DFT results

ZrTlAlAs2 (space group P-4m2) by PBE → N(E) within ~0.2 eV of EF 0.772 states/eV per atom
ordered In0.2Ga0.8P0.6As0.4 (space group R3m) by PBEsol → calculated E_gap 0.7 eV
2H-VSe2 (space group P63/mmc) by PBE+D3(BJ) → N(E) within ~0.2 eV of EF 0.386 states/eV per atom, spin polarization near EF -31.95 %, maximum local spin moment 0.831 μ_B, Drude ħω_p (rms average over x, y and z) 1.883 eV, free-carrier plasma energy in the ab plane 1.968 eV, c-axis Drude plasma frequency 1.698 eV
MnSe (space group R-3m) by PBEsol → magnetic moment per atom 0.0 μ_B/atom
ordered Ga0.5Al0.5P0.75As0.25 (space group Amm2) by PBE → static dielectric constant κ 12
HfZrNbSe6 (space group P3m1) by r2SCAN+rVV10 (remark: doubtful: it includes the strain energy of another functional's geometry) → E_form -1.3 eV/atom
NiAs-type chromium monoantimonide (space group P6_3/mmc), AFM, alternating (0001) planes by PBEsol → maximum local spin moment 2.598 μ_B, energy relative to the FM-initialized state -123.6 meV per Cr atom [measured: CrSb (B8_1 (NiAs type), P63/mmc): ordered moment 2.7 μB (for Cr, given as 2S, below Neel point, neutron diffraction)]
wurtzite gallium mononitride (space group P6_3mc), biaxially strained by +3.6% in the (11-20) plane by PBEsol → strain energy 34.15 meV atom⁻¹, mean in-plane stress (negative in compression) 13.04 GPa
rock-salt scandium(III) nitride, biaxially strained by +2.4% in the (001) plane by PBEsol → N(E) within ~0.2 eV of EF 0.028 states/eV per atom, strain energy 17.14 meV atom⁻¹, mean in-plane stress (negative in compression) 9.886 GPa
CeB5C (space group P4mm) by PBE → average volume per atom 10 A^3/atom
SnSSe, nanosheet, strained +2.4% along both in-plane axes by PBE+D3(BJ) (remark: doubtful) → conduction band minimum below the vacuum level 5.2 eV
TaVN2 (space group P3m1) by PBEsol → average volume per atom 11 A^3/atom
ordered HfSnS3.5Se0.5 (space group Cm), biaxially strained by -1% in the (001) plane by SevenNet-0 (machine-learned potential) → average volume per atom 24 A^3/atom
NbW3C4 (space group Imm2), +1.5% biaxial strain in the (100) plane by MACE-MPA-0 (machine-learned potential) → average volume per atom 11 A^3/atom
CuPt-ordered Ga0.5Al0.5As, +0.75% [0001] uniaxial strain by GFN1-xTB (tight binding) → strain energy 0.382 meV atom⁻¹, uniaxial stress (+ tensile, − compressive) 0.719 GPa
YScAlN3 (space group P3m1) by PBE → incompressibility 190 GPa
Gd2O2Se (gadolinium oxyselenide) (space group P-3m1) by PBEsol → lowest zone-centre optic mode frequency (negative when imaginary) 103.0 1/cm
2H-indium monoarsenide, biaxially strained by +1% in the (0001) plane by PBEsol (remark: without LO-TO splitting) → ω_max(Γ) 207 1/cm [measured: InAs (P63mc): highest zone-centre phonon 217.2 cm⁻¹ (nanostructure, 78 K, Raman scattering)]
AgCuSn (space group I4mm), external pressure of 8 GPa by PBE → average volume per atom 17 A^3/atom
ordered ZnSe0.5Te0.5 (space group P3m1), biaxially strained by -1.5% in the (11-20) plane by PBEsol → lowest zone-centre optic mode frequency (negative when imaginary) 40.80 1/cm
ordered Zr0.25Ti0.75Si (space group Pm) by PET-OMAD-S (machine-learned potential) → lowest zone-centre optic mode frequency (negative when imaginary) 161.0 1/cm
Ga3As2Sb (space group I-4m2) by r²SCAN → G_Hill 41.90 GPa, Young's modulus (Voigt–Reuss–Hill average) 103.8 GPa, C11 129.4 GPa, C12 22.79 GPa, C13 46.37 GPa
Cu4CdMgSn2S8 (space group P-42m) by PET-OMat-S (machine-learned potential) → C44 32.70 GPa
Hf2Ti2VN5 (space group C2/m) by MACE-MPA-0 (machine-learned potential) → E_form -1.7 eV/atom
vacancy-ordered double perovskite Cs2WCl6 (space group Fm-3m) by PET-OMat-S (machine-learned potential) → average volume per atom 33 A^3/atom [measured: volume 29.87 Å³/atom (293 K, diffraction)]
W2Mo2Se7Te (space group P3m1), +3% biaxial strain in the (0001) plane, other dimensions held by HSE06@PBE → calculated direct gap Eg,dir 1.518 eV
NbZr2O6 (space group P-3m1), +1% biaxial strain in the (11-20) plane, other dimensions held by PBE → N(E) within ~0.2 eV of EF 0.678 states/eV per atom, strain energy 3.215 meV atom⁻¹, mean in-plane stress (negative in compression) 5.125 GPa
Ta3RuC2 (space group P63/mmc) by MACE-MPA-0 (machine-learned potential) → G_Hill 124.5 GPa, Young's modulus (Voigt–Reuss–Hill average) 320.8 GPa, C11 435.7 GPa, C12 169.2 GPa, C13 171.4 GPa, C33 385.7 GPa
ZrO2 (zirconium(IV) oxide) (space group Fm-3m), external pressure of 16 GPa by HSE06 → calculated direct gap Eg,dir 5.767 eV [measured: ZrO2 (monoclinic, P21/c) at ambient pressure: smallest direct gap 5.3 eV (electron energy loss spectroscopy)]
PtAuRuAl (space group Pmmm), at 9 GPa by PBEsol → calculated E_gap 0.0 eV
KLaZr2O6 (space group Pmm2), fixed KLaTi2O6 cell by PBE → calculated direct gap Eg,dir 3.453 eV
ordered ZnSe0.4Te0.6 (space group R3m), ε_biax = -3.6% in the (0001) plane, all other strains zero by MACE-MPA-0 (machine-learned potential) → strain energy 27.40 meV atom⁻¹, mean in-plane stress (negative in compression) -4.776 GPa